Simulation summary

compound & space group & functional & remark & result & measured \\
\hline
Tl$_2$Te & C2/c & HSE06 & - & calculated electronic band gap 0.97 eV & - \\
eta-TiNi$_3$ & P6$_3$/mmc & PBE+D3 & - & C33 403 GPa; C44 94.7 GPa; C66 114 GPa & - \\
VOCl & Pmmn & r²SCANh & - & V spin moment 1.51 μB & ordered moment = 1.48 μB (orthorhombic, for V, 4 K) \\
ZnCo$_2$O$_4$ & Fd$\bar{3}$m & RPBE & - & E$_f$ -1.04 eV per atom & - \\
Tl$_2$BiP$_2$S$_7$ & C2/c & r²SCANh & - & calculated direct gap E$_g$^dir 3.04 eV & - \\
EuIr$_2$Si$_2$ & I4/mmm & rev-vdW-DF2 & - & net spin moment 1.35 μ_B/atom & - \\
1T-PtS2 & P-3m1 & RPBE & it relaxed far from the starting structure & E$_f$ -0.33 eV per atom & formation enthalpy = -26.64 kcal/mol, or -0.3851 eV/atom (298 K) \\
1T-SnS$_2$ & - & AM05 & it relaxed far from the starting structure; without LO-TO splitting & highest Γ-point phonon frequency 350 1/cm & highest zone-centre phonon = 339 cm⁻¹ (single crystal, room-temperature far-infrared reflectivity) \\